Compound; Symmetry; System; Theory; Remark; Mean electron mass [m_e]; experiment
GeN4Si2; Pm; (001) in-plane biaxial strain of -0.8%; PBE; -; 0.42; -
GeO8Si2Zr; P1; -; PBE; -; 0.74; -
MgO2Sn; P4mm; -; rev-vdW-DF2; doubtful; 0.54; -
Sc3In2N5; R-3m; +3% biaxial strain in the (0001) plane, other dimensions held; PBEsol; -; 0.64; -
Na3AgO; Pm-3m; -; r²SCAN; -; 0.22; -
Mo2NbReS8; -; ultrathin sheet; PBEsol; -; 0.65; -
Ge3N8Si3; P-6; -; PBE; -; 0.36; -
Cl3Cs2I3Pb2; P-4m2; -; PBE+D3(BJ); -; 0.36; -
ZnSiN2 (zinc silicon nitride); P3m1; -; PBE; -; 0.23; -
Au2Br5ClCs2; Fmm2; -; PBE; -; 0.26; -
triclinic CaGe2O5; -; uniaxial [010] strain of +1.5%; PBE; -; 0.34; -
O8ScTa2Y; P2; -; PBEsol; doubtful; 1.74; -
InGa3P4; Cm; +1.2% biaxial strain in the (100) plane; PBEsol; -; 0.11; -
Ge3O8Si; C2; -; PBE; -; 0.50; -
Al2GaIn2P5; Cm; (001) in-plane biaxial strain of -3%, no out-of-plane cell relaxation; PBE; -; 0.34; -
CaO6SnSrTi; I-4; (100) in-plane biaxial strain of -1.5%; PBEsol; doubtful; 0.73; -
C6Si5Sn; Cm; -; revPBE; -; 0.30; -
S3SbTl3; R3m; -; LDA; -; 0.35; electron mass 0.12 m_e (10 K, from exciton line shapes in wavelength-modulated reflection)
InN6Sc2Y3; Cm; +4.5% shear, axes [100] and [010]; RPBE; doubtful; 0.34; -
39R-carborundum; R3m; uniaxial [0001] strain of +1.5%; PBEsol; -; 0.49; unstrained SiC (α, P63mc): electron mass 0.6 m_e (averaged effective mass)
GeSe2 (germanium(IV) selenide); Ibam; in the unit cell of SiSe2; PBE+D3; -; 0.47; -
SnSi2O6; C222; at 3 GPa; PBEsol; -; 0.63; -
Be3HgS2Se2; Pmm2; (010) in-plane biaxial strain of +1%; PBEsol+D3(BJ); -; 0.22; -
γ-MgH2; Pbcn; +2% biaxial strain in the (001) plane, other dimensions held; vdW-DF-cx; -; 0.51; -
orthorhombic lanthanum dititanate; Cmc21; -; rev-vdW-DF2; -; 1.60; -
AgCl4In; C2/m; -; LDA; -; 0.40; -
Ba4InNbO8; C2/m; (100) in-plane biaxial strain of +2%; PBE; doubtful; 2.03; -
Cd2MgO6W; I4/m; -; PBE; -; 0.32; -
Na3NbS4; I-43m; -; r²SCAN; -; 1.16; -
Br2Cl3Cs2IPb2; Pmm2; (001) in-plane biaxial strain of +2%; r²SCAN; -; 0.26; -
La2LuO6Sc; Pm; -; r²SCAN; -; 0.70; -
As2CdK4; R-3m; in the unit cell of K4ZnAs2; PBEsol; -; 0.24; -